DFT results

1. rhombohedral Ba2CuO2Cl (R-3m), +0.5% strain applied along the [0001] axis: DFT (PBEsol) (remark: without LO-TO splitting) highest optical phonon frequency at Γ 644 cm-1
2. γ-TiAl (P4/mmm), +1.5% biaxial strain in the (001) plane: DFT (PBEsol) (remark: without LO-TO splitting) highest optical phonon frequency at Γ 307 cm-1
3. zinc-blende BeTe, (001) biaxial strain, ε = +2.25%: DFT (PBEsol) (remark: without LO-TO splitting) highest optical phonon frequency at Γ 455 cm-1; vs experiment: BeTe (F-43m): highest zone-centre phonon = 461 cm⁻¹ (film, Raman scattering)
4. trigonal TiRuCN (P3m1): DFT (PBEsol) (remark: without LO-TO splitting) highest optical phonon frequency at Γ 737 cm-1
5. TiWN (I41md): PET-OMat-S (machine-learned potential) (remark: without LO-TO splitting) highest optical phonon frequency at Γ 628 cm-1
6. wurtzite SiC, 1.5 GPa: Vashishta (force field) (remark: without LO-TO splitting) highest optical phonon frequency at Γ 1019 cm-1; vs experiment: SiC (3-layer polytype, F-43m) at ambient pressure: highest zone-centre phonon = 795 cm⁻¹ (Raman)
7. tetragonal KLiTe (P4/nmm), +2% strain applied along the [001] axis: DFT (PBEsol) (remark: without LO-TO splitting) highest optical phonon frequency at Γ 337 cm-1
8. trigonal BaMg2Sb2 (P-3m1): PET-OMAD-S (machine-learned potential) (remark: without LO-TO splitting) highest optical phonon frequency at Γ 230 cm-1